Task: estimate the MACE-MPA-0 (machine-learned potential) result for PdNi5 (C2/m, monoclinic).
Answer: volume 11.8 Å³ per atom

Task: estimate the PBEsol result for NbB2 (niobium diboride) (P63/mmc, hexagonal).
Answer: volume 9.7 Å³ per atom

Task: estimate the PBEsol result for La4AsSe3 (R-3m, rhombohedral).
Answer: volume 27.6 Å³ per atom

Task: estimate the PET-OMat-S (machine-learned potential) result for Mg2TeO5 (Cmcm, orthorhombic).
Answer: volume 12.6 Å³ per atom

Task: estimate the SevenNet-l3i5 (machine-learned potential) result for Hg2Zn3Se4Te (R3m, rhombohedral).
Answer: volume 27.6 Å³ per atom

Q: What does SevenNet-l3i5 (machine-learned potential) give for FePt6Ni (P4/mmm, tetragonal)?
A: The volume is 14.6 Å³ per atom.

Task: estimate the r2SCAN result for YSc2GaN4 (Cm, monoclinic).
Answer: volume 11.9 Å³ per atom

Q: What does MACE-MPA-0 (machine-learned potential) give for WRuCu (I4mm) (-2% biaxial strain in the (110) plane)?
A: The volume is 13.4 Å³ per atom.

In experiments on unstrained CrB2 (P6/mmm), the volume is 7.82 Å³/atom (diffraction).
Task: estimate the BEEF-vdW result for AlB2-type chromium diboride (+3% (0001) biaxial strain) (remark: doubtful).
Answer: volume 8.0 Å³ per atom

Task: estimate the PBEsol result for Ta3Ru3Cu4 (P3m1, trigonal).
Answer: volume 14.2 Å³ per atom

Q: What does r2SCAN-L give for RuIn2 (P4/mmm, tetragonal)?
A: The volume is 21.5 Å³ per atom.

Task: estimate the r2SCAN result for TiMo7 (Cmmm) (-2% biaxial strain in the (100) plane).
Answer: volume 15.3 Å³ per atom

Task: estimate the PBEsol result for LaCuGa (P63/mmc, hexagonal).
Answer: volume 21.3 Å³ per atom

Q: What does PBEsol give for CrRh (Pm-3m, cubic)?
A: The volume is 13.4 Å³ per atom.

Q: What does Stillinger-Weber (force field) give for CdZn4S2Se3 (Imm2, orthorhombic)?
A: The volume is 22.6 Å³ per atom.

Task: estimate the PBEsol result for Ru5Co (Pmmm, orthorhombic).
Answer: volume 12.9 Å³ per atom

Task: estimate the PBEsol result for TiNbN2 (P4/mmm, tetragonal).
Answer: volume 9.9 Å³ per atom

As measured, Cu2HgGeS4 (I-42m) has a volume of 19.84 Å³/atom (diffraction).
Q: What does HSE06 give for stannite-type Cu2HgGeS4?
A: The volume is 20.2 Å³ per atom.

Q: What does GAM give for Co2NiSn (P4/mmm, tetragonal)?
A: The volume is 13.2 Å³ per atom.

Task: estimate the PET-OMAD-S (machine-learned potential) result for YZnGa (P-6m2, hexagonal).
Answer: volume 19.5 Å³ per atom

As measured, C6Cl2N2S4 (P21/c) has a volume of 16.90 Å³/atom (293 K, diffraction).
Q: What does r2SCAN+D4 give for C6Cl2N2S4 (P21/c, monoclinic)?
A: The volume is 16.8 Å³ per atom.

Task: estimate the HSE06 result for Ca4N2Se (Cmcm, orthorhombic) (under 10 GPa pressure).
Answer: volume 17.6 Å³ per atom

Task: estimate the r2SCAN result for Fe4Co2PtNi3 (Amm2, orthorhombic) (under 12 GPa pressure).
Answer: volume 11.1 Å³ per atom

Q: What does PBEsol give for In4PAsSb2 (P-4m2, tetragonal)?
A: The volume is 30.6 Å³ per atom.

Task: estimate the HSE06 result for Rb2ZrClBr5 (I4mm, tetragonal).
Answer: volume 35.3 Å³ per atom

Q: What does r2SCAN give for InAlPAs (Pmm2, orthorhombic)?
A: The volume is 24.2 Å³ per atom.

Q: What does PBEsol give for Zn7CuO8 (P4/mmm) (-2% biaxial strain in the (110) plane)?
A: The volume is 9.4 Å³ per atom.

Q: What does r2SCAN give for Sn2Te5 (C2/m, monoclinic)?
A: The volume is 36.7 Å³ per atom.

Task: estimate the HSE06 result for Ge4RuP4 (P1, triclinic) (uniaxial strain ε = -1.5% along [100]).
Answer: volume 17.8 Å³ per atom

Q: What does MACE-MPA-0 (machine-learned potential) give for Ba2AgB2Se6 (C2/m, monoclinic)?
A: The volume is 27.7 Å³ per atom.

Task: estimate the r2SCAN result for PbBi2O6 (P-31m).
Answer: volume 16.1 Å³ per atom

Task: estimate the PET-MAD-S 1.6 (machine-learned potential) result for B5P3As2 (C2, monoclinic).
Answer: volume 12.4 Å³ per atom